Rh3Si2 (rhodium silicide) [#164], +2% isotropic strain within the (0001) plane by MACE-MPA-0 (machine-learned potential) → volume 14.4 Å³ per atom
ordered NiGe0.25Si0.75 [#6] by GGA-PBEsol → volume 12.1 Å³ per atom
MoSSe [#186], -0.8% strain applied along the [1-100] axis by DFT-LDA → volume 17.9 Å³ per atom
Zn2SiO4 [I-42d], -1% biaxial strain in the (001) plane by rigid-ion Morse (force field) → volume 11.3 Å³ per atom; vs experiment: unstrained Zn2SiO4 (R-3): volume = 12.46 Å³/atom (diffraction)
wurtzite ZnSe [#186] by GGA-PBE → volume 23.7 Å³ per atom; vs experiment: volume = 22.39 Å³/atom (diffraction)
Ca2FeTeO6 [#225] by GGA-PBEsol → volume 12.3 Å³ per atom
ZrTaNb4N6 (zirconium tantalum niobium nitride) [#156], at 15 GPa by GGA-PBE → volume 10.5 Å³ per atom
WReSe3Te [P3m1] by rev-vdW-DF2 → volume 21.9 Å³ per atom
ordered Ga0.5Al0.5As [#8], P3m1-type ordering by GGA-PBE → volume 23.8 Å³ per atom
RuAl2 intermetallic [#139], at 5 GPa by TPSS → volume 13.5 Å³ per atom
WMoSe3Te [#156], +1% isotropic strain within the (0001) plane by PBE+D3(BJ) → volume 21.1 Å³ per atom
Ag2Hf2O5 (silver hafnium oxide) [#123] by MACE-MPA-0 (machine-learned potential) → volume 15.0 Å³ per atom
Al by PET-OMAD-S (machine-learned potential) → volume 16.2 Å³ per atom; vs experiment: volume = 16.41 Å³/atom (diffraction)
Cu6InSn intermetallic [#123] by revPBE → volume 15.1 Å³ per atom
Ti4C3N [#166], +1.5% isotropic strain within the (0001) plane by GGA-PBEsol → volume 10.0 Å³ per atom
GaBP2 [R3m], -2% biaxial strain in the (0001) plane by PET-OMAD-S (machine-learned potential) → volume 15.1 Å³ per atom
LiZnPS4 [#82], -4.5% isotropic strain within the (001) plane by DFT-LDA → volume 19.2 Å³ per atom; vs experiment: unstrained LiZnPS4 (I-4): volume = 20.96 Å³/atom (diffraction)
TiTaNbCo9 intermetallic [#99], +0.8% isotropic strain within the (001) plane by PET-OMAD-S (machine-learned potential) → volume 11.4 Å³ per atom
ordered PbSe0.5Te0.5 [#166] by DFT-LDA → volume 30.4 Å³ per atom
Mn2SiO4 [#227] by SevenNet-l3i5 (machine-learned potential) (remark: not the ground state) → volume 11.0 Å³ per atom; vs experiment: Mn2SiO4 (Pnma): volume = 11.61 Å³/atom (diffraction)
ordered InAs0.25P0.75 [#8], Cm configuration, 46% heteroatomic pairs by GGA-PBE → volume 27.1 Å³ per atom
SnSi3CGe3 [Cm] by GGA-PBE → volume 19.9 Å³ per atom
ZrAlB4 (zirconium aluminum boride) [#47], +1% isotropic strain within the (001) plane by GGA-PBEsol → volume 9.4 Å³ per atom
Au3Zn intermetallic [#221] by r2SCAN meta-GGA → volume 16.7 Å³ per atom; vs experiment: Au3Zn (Cmce): volume = 16.26 Å³/atom (diffraction)